## ordered ZrSn0.5Si0.5O4 (I-4m2), (001)-plane biaxial strain: +2%, cell clamped out of plane
GGA-PBE results
harmonic average of the effective mass of holes over crystal directions: 3.889 m0
strain energy: 10.66 meV per atom
avg. in-plane stress (+ = tension): 6.862 GPa

## WReSSe3, sheet
r²SCAN results
remark: doubtful
work function: 4.2 eV

## Fe3AuSi6 (R-3m)
GGA-PBE results
total magnetic moment per atom: 0.0 μB per atom

## AgBiNF (P3m1)
rev-vdW-DF2 results
average volume per atom: 19 Å³ per atom

## Gd2 Mo2 O7 (Fd-3m), -0.5% axial strain in the [001] direction
GGA-PBEsol results
near-Fermi-level density of states (DOS, window half-width ≈ 0.4 eV): 0.473 states/eV per atom
near-EF spin polarization: 18.79 %
maximum spin magnetic moment on a single atom: 6.796 μ_B
strain energy: 0.238 meV per atom
uniaxial stress (tension positive): -1.081 GPa
experiment: unstrained Gd2 Mo2 O7 (Fd-3m): ordered moment 5.7 μB (for Gd, 1.7 K, neutron powder diffraction)

## Ge1 N4 Si2 Zn1 (I-4), -3% axial strain in the [001] direction
GGA-PBEsol results
unit cell dimension a: 4.744 Å
length of lattice vector c: 7.888 Å
mass per unit volume: 4.680 g/cm3
mean NN distance: 1.855 Å
shortest Ge nearest-neighbour distance: 2.262 Å
longest Ge bond length in the first coordination shell: 2.262 Å

## ordered Hf0.5Ti0.5O2 (C2), under biaxial strain of +2% in the (001) plane
GLLB-SC results
calculated electronic band gap: 4.9 eV
experiment: Hf0.5Ti0.5O2 (orthorhombic, Pbcn): optical gap 3.42 eV (film, as deposited, indirect allowed transition, XPS Hf:Ti 0.48:0.52, optical absorption)

## Fe6Co6PtNi (P4mm), at 4 GPa
EAM (force field) results
average volume per atom: 11 Å³ per atom

## omega-phase Ti, +1% axial strain in the [11-20] direction
spline MEAM (force field) results
remark: without LO-TO splitting
highest Γ-point phonon frequency: 214 cm-1

## Al5 As6 In1 (P3m1), [1-100], [11-20] shear strain component = +3.6%
MS2 results
electron band mass: 0.34 m0

## Al2 N1 P1 (P-4m2), in the unit cell of Ga2NP
GGA-PBEsol results
mean NN distance: 2.088 Å
⟨d⟩ from the Al site to its 4 NNs: 2.164 Å

## Hg1 Se1 (P3221)
HSE results
calculated Eg^dir: 1.833 eV
experiment: Hg1 Se1 (F-43m): band gap 0.0 eV (zero-gap material)